formula; symmetry; system; functional; remark; result; observed
Mg2MnNi; P63cm; -; GGA-PBE; -; "a-axis lattice constant 7.650 Å; unit cell dimension c 7.710 Å"; -
hexagonal AgKO; P6_3/mmc; -; SevenNet-0 (machine-learned potential); -; "C11 67.06 GPa; C12 79.29 GPa; C13 17.67 GPa; C33 46.06 GPa; C44 13.60 GPa"; -
trigonal Zn4SeTe3; P3m1; -; GGA-PBE; without LO-TO splitting; highest optical phonon frequency at Γ 209 1/cm; -
rhombohedral HfSrCO; R3m; (0001)-plane biaxial strain: -1.6%; GGA-PBE; -; cell volume per atom 14.8 Å³ per atom; -
stishovite (SiO2); P42/mnm; at 4 GPa; GGA-PBEsol; -; cell volume per atom 7.8 Å³ per atom; SiO2 (P42/mnm) at ambient pressure: volume = 7.75 Å³/atom (diffraction)
LaBiO3; R3c; -1% uniaxial strain along [0001]; GGA-PBEsol; -; "a-axis lattice constant 6.248 Å; unit cell dimension c 14.68 Å; density 7.949 g cm⁻³; average nearest-neighbor distance 2.283 Å; shortest bond length from La to its first coordination sphere 2.370 Å; longest La bond length in the first coordination shell 2.483 Å"; -
cubic InFe2Tm; Fm-3m; -; MACE-MPA-0 (machine-learned potential); -; "polycrystalline longitudinal sound velocity 3.498 km/s; speed of sound (shear waves, polycrystal) 1.684 km/s; Debye temperature from elastic wave velocities 216.1 K"; -
orthorhombic indium(I) chloride; Cmcm; uniaxial strain ε = -1.2% along [010]; GGA-PBEsol; -; "E_strain 0.324 meV per atom; uniaxial stress (tension positive) -0.271 GPa"; -
orthorhombic ZnCdGeO4; Pmma; -; MACE-MPA-0+D3(BJ) (machine-learned potential); -; lowest zone-center optical phonon frequency (negative if imaginary) 23.21 1/cm; -
monoclinic Ti7ZrN8; C2/m; ε_biax = +1% in the (001) plane, all other strains zero; GGA-PBEsol; -; "density of states N(E) averaged over approximately EF ± 0.4 eV 0.406 states/eV per atom; E_strain 3.911 meV per atom; mean in-plane normal stress in the tension-positive convention 6.620 GPa"; -
BN; F-43m; +3% uniaxial strain along [111], other dimensions held; PBE+D4; -; lowest zone-center optical phonon frequency (negative if imaginary) 950.6 1/cm; -
tetragonal Sn2MnTmMg; P4/nmm; -; GGA-PBE; -; "a-axis lattice constant 4.367 Å; unit cell dimension c 25.35 Å"; -
tetragonal LiCo4PBi2; P4/mmm; -; GGA-PBEsol; doubtful; total magnetic moment per atom 0.04 μ_B/atom; -
hexagonal Nb5CN4; P-6m2; external pressure of 12 GPa; GGA-PBEsol; -; "a-axis lattice constant 2.915 Å; unit cell dimension c 14.12 Å; density 8.512 g cm⁻³; average nearest-neighbor distance 2.185 Å; shortest bond length from N to its first coordination sphere 2.175 Å; longest N bond length in the first coordination shell 2.225 Å"; -
Li2HfMoO6; R-3; -; SevenNet-l3i5 (machine-learned potential); -; "C44 86.48 GPa; ν (Hill average) 0.271; polycrystalline longitudinal sound velocity 6.378 km/s; speed of sound (shear waves, polycrystal) 3.578 km/s; Debye temperature from elastic wave velocities 531.8 K"; -
bismuth triiodide; -; two-dimensional (2D) nanosheet; HSE06 hybrid DFT; -; calculated direct gap Eg,dir 3.463 eV; -